LiCl2 (P-1, #2) by GGA-PBEsol => cell parameter a 4.061 Å, b-axis length 4.155 Å, cell parameter along the c axis 9.322 Å
Ti5Co2 (C2/c, #15) by r²SCAN => cell parameter a 13.65 Å, b-axis length 5.577 Å, cell parameter along the c axis 5.618 Å
Ba4Sb3 (I-43d, #220), Cs atom occupying a Ba lattice site (Cs(Ba)), substitution level 1/16 by r²SCAN => cell parameter a 10.56 Å, ⟨dNN⟩ (dopant site, 9-fold coordination) 3.848 Å, relative change in volume per atom 0.957 %
zinc-blende HgSe (F-43m), B substituting for Hg, 25% B by r²SCAN => cell parameter a 5.909 Å, ⟨dNN⟩ (dopant site, 4-fold coordination) 2.089 Å, relative change in volume per atom -12.72 %
Ti4AgZn (P4/mmm, #123) by r²SCAN => cell parameter a 2.985 Å, cell parameter along the c axis 11.16 Å, ρ 6.089 g/cm³, average nearest-neighbor distance ⟨dNN⟩ 2.787 Å, closest atom–atom distance 2.738 Å
Ag2ZnSiS4 (Pc), Hg substituting for Zn, 1 in 4 by r²SCAN => cell parameter a 6.477 Å, b-axis length 6.617 Å, cell parameter along the c axis 10.20 Å, ⟨dNN⟩ (dopant site, 4-fold coordination) 2.543 Å, relative change in volume per atom 1.815 %
BeZn4Se3Te2 (Imm2, #44) by r²SCAN => cell parameter a 4.063 Å, b-axis length 4.074 Å, cell parameter along the c axis 28.77 Å
Ir4Rh (C2/m, #12) by r²SCAN => cell parameter a 8.575 Å, b-axis length 3.833 Å, cell parameter along the c axis 6.063 Å
Cu2GeTe3 (Imm2) by r²SCAN => cell parameter a 4.290 Å, b-axis length 12.65 Å, cell parameter along the c axis 5.929 Å; vs expt.: a = 4.212 Å (X-ray powder diffraction, on the paper's own axes)
SrMgRh2Ge2 (P4mm, #99) by r²SCAN => cell parameter a 4.098 Å, cell parameter along the c axis 7.357 Å
BaTi2HfO6 (Pmn21), Rb substituting for Ba, 1 in 4 by r²SCAN => cell parameter a 7.884 Å, b-axis length 5.643 Å, cell parameter along the c axis 5.466 Å, ⟨dNN⟩ (dopant site, 8-fold coordination) 2.768 Å, relative change in volume per atom -0.984 %
PtMn (P4/mmm, #123), Nb atom occupying a Mn lattice site (Nb(Mn)), substitution level 1/16 by GGA-PBEsol (remark: doubtful: the run may have ended in a false, metastable or unconverged electronic or spin state) => cell parameter a 2.742 Å, cell parameter along the c axis 3.726 Å
BaPd2P (I41/amd, #141), Ag atom occupying a Pd lattice site (Ag(Pd)), substitution level 1/16 by r²SCAN => cell parameter a 5.174 Å, cell parameter along the c axis 15.54 Å, ⟨dNN⟩ (dopant site, 4-fold coordination) 2.505 Å, relative change in volume per atom 0.605 %
Ga8PAs7 (I-42m), Be substituting for Ga (next to 3 As and 1 P), 1 in 16 by r²SCAN => cell parameter a 5.593 Å, cell parameter along the c axis 22.52 Å, ⟨dNN⟩ (dopant site, 4-fold coordination) 2.274 Å, relative change in volume per atom -1.749 %
kesterite copper zinc tin sulphide, Si atom occupying a S lattice site (Si(S)), substitution level 1/16 by r²SCAN => cell parameter a 5.405 Å, cell parameter along the c axis 10.91 Å, ⟨dNN⟩ (dopant site, 4-fold coordination) 2.386 Å, relative change in volume per atom 0.507 %
Cu17In2 (R-3m, #166), Li atom occupying a Cu lattice site (Li(Cu)) (14-fold site), substitution level 1/34 by r²SCAN => cell parameter a 8.305 Å, cell parameter along the c axis 12.39 Å, ⟨dNN⟩ (dopant site, 14-fold coordination) 2.716 Å, relative change in volume per atom 0.338 %